HSE12s run on AgCd2AlO4 (I-42m) finished: calculated smallest direct gap = 2.106 eV
r2SCAN meta-GGA run on Zr8Zn3CdO2 (P1) finished: mean distance from Cd to its nearest neighbour = 2.559 Å
r2SCAN meta-GGA run on Zr2Zn3 (P4/mbm) finished: lattice constant a = 6.516 Å, lattice constant c = 4.186 Å
PBEsol+DMFT run on Ta2SnO6 (C2/c), vanadium on the Sn site, on 1 of 4 sublattice sites finished: largest lasting moment of a d shell in the paramagnet = 2.918 μB, largest instantaneous moment of a d shell = 2.995 μB
PET-OMat-S (machine-learned potential) run on CsCaMnCl6 (C2), (100)-oriented surface, 6.9 Å thick layer finished: surface energy = 0.10 J/m2
DFT (PBEsol) run on Ti10VSb5 (C2), neutral Sb vacancy (next to 8 Ti and 2 V), 32-atom simulation cell (remark: doubtful: the average over energy may be far from the value at the Fermi level itself, and can even change the other way) finished: density of states within about 0.4 eV of the Fermi level = 1.059 states/eV per atom
MACE-MPA-0+D3(BJ) (machine-learned potential) run on InGa4Sb5 (Imm2) finished: shear modulus (Hill average) = 23.62 GPa, Young's modulus (Hill average) = 61.55 GPa, highest zone-centre vibration of the computed cell = 209.1 cm⁻¹, Poisson's ratio (Hill average) = 0.303, Vickers hardness (empirical estimate) = 3.566 GPa, longitudinal speed of sound in a polycrystal = 3.870 km/s
HSE06 hybrid DFT run on Na2Pb2S3 (C2/m) finished: calculated band gap = 1.94 eV
r2SCAN meta-GGA run on FrTe (Pbam), Sb substituting for Te, 1 in 16 finished: substitution energy = 1.40 eV
DFT (PBEsol) run on monoclinic Gd2O3, La on the Gd site (site 2 of 3), on 1 of 12 sublattice sites finished: net spin moment of the cell = 77 μB, largest spin moment on one atom = 6.778 μB
HSE06 hybrid DFT run on Sr4CrFeO6 (C2/m) (remark: not the ground state; doubtful: the run may have ended in a false, metastable or unconverged electronic or spin state) finished: net magnetic moment = 0.50 μB/atom
PET-OMAD-S (machine-learned potential) run on Al2ScCd (I4/mmm) finished: elastic constant C44 = 38.90 GPa, highest zone-centre vibration of the computed cell = 302.6 cm⁻¹, Poisson's ratio (Hill average) = 0.281, longitudinal speed of sound in a polycrystal = 5.097 km/s, transverse speed of sound in a polycrystal = 2.813 km/s, elastic Debye temperature = 354.7 K
HSE06 hybrid DFT run on Ti4GaSn (P-6m2), (11-20) surface, 4.6 Å film (remark: doubtful: it includes the strain energy of another functional's geometry) finished: surface energy = 1.67 J/m2
PET-OMat-S (machine-learned potential) run on HfSe3 (P21/m), Ni substituting for Se (site 1 of 3), 1 in 24 (remark: doubtful: it includes the strain energy of another functional's geometry) finished: substitution energy = 0.69 eV
MACE-MPA-0 (machine-learned potential) run on VZn8 (I4/mmm) finished: volume = 14.5 Å³/atom
HSE06 hybrid DFT run on moissanite-6H (SiC), Fe on the Si site (site 3 of 3), on 1 of 24 sublattice sites finished: substitution energy = 4.31 eV
PET-OMAD-S (machine-learned potential) run on SrGaSi (P-6m2), (11-20)-oriented surface, 4.2 Å thick layer finished: surface energy = 0.86 J/m2
r2SCAN+D3(BJ) run on CsCO3 (R-3c), (11-20)-oriented surface, 11.9 Å thick layer finished: work function = 6.00 eV
rev-vdW-DF2 run on BaCaCuAl (R3m) finished: density of states within about 0.4 eV of the Fermi level = 0.927 states/eV per atom
r2SCAN meta-GGA run on RhNiAl2 (P4/mmm), neutral Rh on the Al site (site 1 of 2), 24-atom host supercell, chemical potentials taken from the elemental phases finished: formation energy = 1.85 eV
HSE06 hybrid DFT run on V6Au (R-3), (10-10)-oriented surface, 12.9 Å thick layer finished: density of states within about 0.2 eV of the Fermi level = 0.659 states/eV per atom
r2SCAN meta-GGA run on FeCo2PtNi4 (P4/mmm) finished: lattice constant a = 5.034 Å, lattice constant c = 3.630 Å
r2SCAN meta-GGA run on Ca4BiTe2Br (I4/mmm) finished: lattice constant a = 6.340 Å, lattice constant c = 12.86 Å
BLYP run on CoNi4 (C2/m) finished: density of states within about 0.4 eV of the Fermi level = 1.323 states/eV per atom, spin polarisation near the Fermi level = -68.05 %, largest spin moment on one atom = 1.640 μB
DFT (PBEsol) run on Ir7Rh2 (P-31m), (11-20)-oriented surface, 4.7 Å thick layer finished: surface energy = 3.17 J/m2
r2SCAN meta-GGA run on Pd6ZnBi (P4/mmm), neutral Zn on the Bi site, 32-atom host supercell, chemical potentials taken from the elemental phases finished: formation energy = 0.15 eV
rev-vdW-DF2 run on rhombohedral Bi2Te3 (R-3m), nanosheet, 1L finished: mean electron effective mass = 0.09 m_e
DFT-LDA run on FeAl (Pm-3m) finished: density of states within about 0.4 eV of the Fermi level = 1.200 states/eV per atom, spin polarisation near the Fermi level = -51.33 %, largest spin moment on one atom = 0.667 μB; vs measured: ordered moment 0 μB (for Fe)
WC run on Sc2IrPt (P4/mmm), (110) surface, 9.1 Å film (remark: doubtful: it includes the strain energy of another functional's geometry) finished: surface energy = 1.60 J/m2
SCAN+rVV10 run on LiAg2NbSe4 (P-42m), neutral Nb vacancy, 32-atom cell, from the pure elements (remark: doubtful: it includes the strain energy of another functional's geometry) finished: formation energy = 5.71 eV
DFT (PBEsol) run on Mg2Y2Pd8SnPb3 (Cm) finished: volume = 18.3 Å³/atom
DFT (PBEsol) run on Ga2Al3O8 (C2/m) finished: volume = 9.8 Å³/atom